compound & symmetry & system & method & remark & result & experiment \\
\hline
Nb$_3$Sb$_3$O$_{13}$ & Cm & - & HSE & - & calculated E$_g$^dir 4.02 eV; calculated E$_g$ (with SOC) 3.94 eV; crystallographic density D$_x$ 4.84 g/cc; E$_{compound}$ − E$_{competing}$ phases 17 meV/atom & - \\
Mg$_2$AgB$_3$ & Cmcm & - & r²SCAN & - & bulk elastic modulus 118 GPa & - \\
bismuth nickel manganese oxide & P2$_1$/c & - & r2SCAN+U with the gap of HSE06, with independent particles & - & 365 nm k value of the film 0.54; film n at 365 nm 3.35 & - \\
YNb$_3$O$_6$ & Cm & - & r²SCAN & - & atomic volume 13.2 Å³/atom & - \\
KNa$_{11}$Al$_4$F$_{24}$ (011) & P1 & - & r²SCAN & perhaps lowered by a distortion & surface energy per unit area 0.52 J m-2 & - \\
K$_5$MnZrNbO$_5$F$_6$ & P$\bar{4}$2$_1$m & - & PBEsol+U & without LO-TO splitting & maximum zone-center phonon frequency (no LO-TO splitting) 852 cm⁻¹ & - \\
Sr3Mn2O7 & I4/mmm & - & HSE & - & calculated VBM–CBM gap 2.22 eV & - \\
CrAlB & Cmcm & - & r²SCAN & - & crystallographic density D$_x$ 4.92 g/cc; E$_{compound}$ − E$_{competing}$ phases 0 meV/atom; E$_{coh}$ per atom 4.74 eV/atom; total DOS at the Fermi energy 0.27 per eV per atom & - \\
PbSn$_2$TeSe$_2$ & Pnma & - & r2SCAN+rVV10 & - & modulus of rigidity 16 GPa; elastic modulus 40 GPa & - \\
NaPbSnSbO$_6$ & R3 & - & r2SCAN+rVV10 & - & magnetic moment per atom 0.00 μ_B/atom & - \\
Hf$_2$Zr$_2$CuAu & P4/mmm & - & r²SCAN & - & ΔH$_f$ -0.30 eV/atom & - \\
titanium(III) oxyfluoride & P4/mmm & - & r2SCAN, for the best-conducting or the mean polarisation & - & first plasmon energy E$_p$ (best-conducting or mean polarisation) 2.98 eV & - \\
ZrNb5C5 & C2/m & - & r²SCAN & - & ΔH$_f$ -0.71 eV/atom & - \\
Bi$_2$Po$_5$ & R$\bar{3}$m & start: r²SCAN & G₀W₀@r2SCAN & - & excited-electron lifetime at 2 eV from one-shot GW 5.7 fs; hot-electron inelastic mean free path at 2 eV calculated with G0W0 5.4 nm; G0W0 quasiparticle lifetime of holes 2 eV below the Fermi level 6.2 fs; hot-hole inelastic mean free path λ$_h$ at 2 eV from one-shot GW 6.6 nm; hot-electron inelastic mean free path at 5 eV calculated with G0W0 3.4 nm & - \\
ordered Mg$_{0.2}$Zn$_{0.8}$O & I4/m & - & r²SCAN & - & electron density-of-states effective mass 0.25 m0; density of states effective mass of holes m$_{dh}$ 6.64 m0; lightest principal electron mass 0.25 m0; electron effective mass in the heaviest direction 0.26 m0; magnitude of the exchange splitting of the conduction band edge 0.00 eV; closest approach in energy of the top valence band to the next lower band around the VBM 0.00 eV & - \\
pyrite-type zinc diselenide & - & - & r²SCAN & - & atomic volume 20.9 Å³/atom & - \\
AgSn2SbTe2Se2 & Cmmm & - & r2SCAN+rVV10 & - & calculated VBM–CBM gap 0.00 eV & - \\
hcp molybdenum & - & - & r²SCAN & - & calculated VBM–CBM gap 0.00 eV & Mo (Im-3m): band gap = 0 eV (a metal, no gap) \\
Fe$_2$Ga & Cmmm & - & r²SCAN & - & modulus of rigidity 50 GPa; elastic modulus 135 GPa & - \\
CaLa$_3$ZnAl$_5$Th$_4$Si$_6$O$_{10}$ & R3m & - & r2SCAN, with independent particles & - & 365 nm k value of the film 2.10; film n at 365 nm 3.00 & - \\
YSb$_3$Se$_6$ & P2$_1$/c & - & r2SCANh & - & atomic volume 30.0 Å³/atom & - \\
Mg6CBi2 & Fm-3m & - & r²SCAN & - & crystallographic density D$_x$ 5.16 g/cc; E$_{coh}$ per atom 2.64 eV/atom; total DOS at the Fermi energy 0.04 per eV per atom & - \\
CaAlB$_3$O$_7$ & Pc & - & r²SCAN & - & optical permittivity ε$_{opt}$ 2.95; frequency of the lowest Γ-point optical mode 60 cm⁻¹; highest optical phonon frequency for q → 0 including the nonanalytic term 1221 cm⁻¹ & - \\
AlSi8As & R3m & - & r2SCAN+rVV10 & - & crystallographic density D$_x$ 2.63 g/cc; E$_{coh}$ per atom 4.61 eV/atom & - \\
ZnAl$_2$GeSb$_4$ & I$\bar{4}$2m & temperature: 300 & derived from AMSET without the carriers' screening of phonons (r2SCAN's bands fitted to HSE06's, with spin-orbit coupling), and from the phonons' Boltzmann equation (r2SCAN) & - & peak n-type ZT at 600 K with the lattice thermal conductivity scaled from 300 K 0.22 & - \\
Sc8O & P-3m1 & - & r2SCAN, Reuss's bound at 300 K & - & bulk modulus (Reuss bound) at room temperature calculated with r²SCAN 64.8 GPa & - \\
Y$_2$ZrN$_3$ (131) & C2/m & - & r²SCAN & - & surface energy per unit area 1.28 J m-2 & - \\
Na$_6$ZnO$_4$ & P6$_3$mc & - & r²SCAN & - & ΔH$_f$ -1.46 eV/atom & - \\
Ta$_5$VRe$_4$ & P4/mmm & - & r²SCAN & - & atomic volume 16.1 Å³/atom & - \\
Rb2TlP7 & P1 & (11-1) surface & r2SCAN+rVV10 & perhaps lowered by a distortion & surface energy per unit area 0.31 J m-2 & - \\
Ta$_3$W$_2$Al & P4/mmm & spin-orbit: if heavy & the Boltzmann equation for a metal (r2SCAN, scaled by Ziman's formula, with PBEsol's spin-orbit correction) & - & phonon-limited resistivity at 77 K from the Ziman formula (r2SCAN, including any spin-orbit correction) 6.92 micro-ohm cm & - \\
Bi$_4$Sn$_7$Te$_{13}$ & P$\bar{1}$ & - & HSE & without spin-orbit coupling & calculated VBM–CBM gap 0.36 eV & - \\